[evGW0@r2SCAN] KN₂O₂SF₅ [P2₁/m, No. 11]: calculated widest gap near the Fermi level = 8.194 eV, calculated gap between filled and empty levels = 8.194 eV
[DD-r2SCANH] HgCd₂Se₃ [Cm, No. 8]: calculated widest gap near the Fermi level = 1.092 eV, calculated gap between filled and empty levels = 1.092 eV
[rev-vdW-DF2] Mo₄Se₃Te₅ [Pm, No. 6], Br dopant on a Se site (site 1 of 3), substituted fraction x = 1/6: calculated widest gap near the Fermi level = 0.520 eV, calculated gap between filled and empty levels = 0.000 eV
[HSEsol] wolframite TaInO₄ [P2/c, No. 13]: calculated widest gap near the Fermi level = 5.380 eV, calculated gap between filled and empty levels = 5.380 eV
[r2SCAN+rVV10] InN, Cr dopant on an In site, substituted fraction x = 1/24 (remark: doubtful: the moment doesn't fit the electron count, so bands are partly filled on this k-mesh): calculated widest gap near the Fermi level = 0.311 eV, calculated gap between filled and empty levels = 0.000 eV; vs observed: undoped InN (wurtzite, P63mc): band gap = 0.69 eV (298 K)
[r2SCAN+D4] RbBr4 [P1]: calculated widest gap near the Fermi level = 2.191 eV, calculated gap between filled and empty levels = 2.191 eV
[PBEsol] BiAgBaSe₃ [P2₁/m, No. 11]: calculated widest gap near the Fermi level = 0.843 eV, calculated gap between filled and empty levels = 0.843 eV
[mTASK] HgCu₂SiS₂Se₂ [C2, No. 5], vanadium dopant on a Si site, substituted fraction x = 1/4: calculated widest gap near the Fermi level = 0.459 eV, calculated gap between filled and empty levels = 0.032 eV
[DD-RSH-CAM] Sr₂OPo [P4/nmm, No. 129], neutral O vacancy defect, periodic cell with 32 atoms: calculated widest gap near the Fermi level = 1.786 eV, net spin moment of the cell = 0.000 μB, largest spin moment on one atom = 0.000 μB
[r2SCAN+rVV10] CoHfSr₄O₈ [Cmmm, No. 65], neutral O vacancy defect (next to 1 Co), periodic cell with 28 atoms (remark: doubtful: the moment doesn't fit the electron count, so bands are partly filled on this k-mesh): calculated widest gap near the Fermi level = 0.560 eV, calculated gap between filled and empty levels = 0.000 eV
[HSEsol] NaKS [Pnma, No. 62], Se dopant on a S site, substituted fraction x = 1/8: calculated widest gap near the Fermi level = 3.517 eV, calculated gap between filled and empty levels = 3.517 eV
[HSE06] AlGa₃P₃Sb [R3m, No. 160]: calculated widest gap near the Fermi level = 0.566 eV, calculated gap between filled and empty levels = 0.566 eV
[HISS] Cu₂SrO₂ [I4₁/amd, No. 141], Rb dopant on a Sr site, substituted fraction x = 1/6: calculated widest gap near the Fermi level = 2.551 eV, calculated gap between filled and empty levels = 0.881 eV, net spin moment of the cell = 1 μB, largest spin moment on one atom = 0.213 μB; vs observed: undoped Cu2SrO2 (tetragonal, I41/amd): band gap = 3.3 eV (direct)
[HSE06] GaRuF₆ [R-3, No. 148] (remark: doubtful): calculated widest gap near the Fermi level = 2.799 eV
[DD-RSH-CAM] PbLi₂GeSe₄ [I-42m, No. 121], neutral Pb antisite on the Se site, periodic cell with 32 atoms: calculated widest gap near the Fermi level = 0.672 eV, calculated gap between filled and empty levels = 0.672 eV
[HSE06] tetragonal SiS2 [I-42d], Se substituting for Si, 1 in 8 (remark: doubtful): calculated widest gap near the Fermi level = 1.455 eV
[HSE06] chalcopyrite CdGeAs₂, C dopant on a Ge site, substituted fraction x = 1/8: calculated widest gap near the Fermi level = 0.425 eV, calculated gap between filled and empty levels = 0.425 eV; vs observed: undoped CdGeAs2 (I-42d): band gap = 0.57 eV
[HSE06] InGa2Al3P6 [P-4m2], Pb substituting for Ga, 1 in 4: calculated widest gap near the Fermi level = 0.906 eV, calculated gap between filled and empty levels = 0.000 eV
[HSE06] RbBeCl3 [Cmc21], neutral H interstitial, 30-atom cell: calculated widest gap near the Fermi level = 4.274 eV, calculated gap between filled and empty levels = 4.274 eV, net spin moment of the cell = 1 μB, largest spin moment on one atom = 0.350 μB
[HSE06] Cd₃S₂Te [Cm, No. 8]: calculated widest gap near the Fermi level = 1.478 eV, calculated gap between filled and empty levels = 1.478 eV
[HSE06] Mn₂Rb₃Br₇ [I4/mmm, No. 139] (remark: not the ground state): calculated widest gap near the Fermi level = 3.094 eV, calculated gap between filled and empty levels = 3.094 eV, largest spin moment on one atom = 4.661 μB
[evGW@r2SCAN] T-NbYO₄: calculated widest gap near the Fermi level = 6.535 eV, calculated gap between filled and empty levels = 6.535 eV; vs observed: NbYO4 (monoclinic fergusonite, C2/c): band gap = 4.55 eV (powder, UV-vis diffuse reflectance)
[HSE06] Na₂KCsTe₂ [P4mm, No. 99], neutral Cs vacancy defect, periodic cell with 24 atoms: calculated widest gap near the Fermi level = 2.628 eV, calculated gap between filled and empty levels = 0.000 eV, largest spin moment on one atom = 0.119 μB
[LAK] 1T-SnSe₂: calculated widest gap near the Fermi level = 1.200 eV, calculated gap between filled and empty levels = 1.200 eV; vs observed: band gap = 1.0 eV (CdI2 type (C6), indirect)
[HSE06] Cs₄H₃Br [Pmmm, No. 47], neutral Br vacancy defect, periodic cell with 32 atoms: calculated widest gap near the Fermi level = 2.195 eV, calculated gap between filled and empty levels = 0.686 eV, net spin moment of the cell = 1 μB, largest spin moment on one atom = 0.017 μB
[LDA (VWN)] Zn₂CdMgO₄ [Pm, No. 6]: calculated widest gap near the Fermi level = 0.788 eV, calculated gap between filled and empty levels = 0.788 eV
[LDA] Zn₂Hg₃Cd₃Se₈ [Cmm2, No. 35], neutral Se vacancy defect (next to 3 Hg and 1 Zn), periodic cell with 32 atoms: calculated widest gap near the Fermi level = 0.552 eV, calculated gap between filled and empty levels = 0.552 eV
[B3PW91] zinc-blende CdS: calculated widest gap near the Fermi level = 2.401 eV, calculated gap between filled and empty levels = 2.401 eV; vs observed: band gap = 2.41 eV (cubic)
[r2SCAN] MgCu2SiSe4 [Pmn21], W substituting for Si, 25% W: calculated widest gap near the Fermi level = 0.923 eV, calculated gap between filled and empty levels = 0.923 eV
[HSE06] ZnCaSbH [R3m, No. 160], Sn dopant on a Sb site, 12.5% Sn-doped (remark: doubtful: a missing or small moment may come from starting with too little spin, or none): calculated widest gap near the Fermi level = 0.363 eV, calculated gap between filled and empty levels = 0.000 eV, net spin moment of the cell = 0.000 μB, largest spin moment on one atom = 0.000 μB
[HSE06] Al8N7P [Cm], neutral N vacancy (site 6 of 7), 32-atom cell (remark: doubtful): calculated widest gap near the Fermi level = 0.250 eV
[revTPSS] MgAl2O4 [I41/amd]: calculated widest gap near the Fermi level = 5.429 eV, calculated gap between filled and empty levels = 5.429 eV